With PET-MAD-S 1.6 (machine-learned potential), we obtain for 4H-SiC (under 7.5 GPa pressure) a volume of 10.0 Å³ per atom. As measured, SiC (24-layer polytype, R3m) at ambient pressure has a volume of 10.37 Å³/atom (diffraction). With rev-vdW-DF2, we obtain for SnGeS2 (No. 26) (using the SnGeSe2 cell parameters) (remark: doubtful) a mean electron mass of 0.35 electron masses.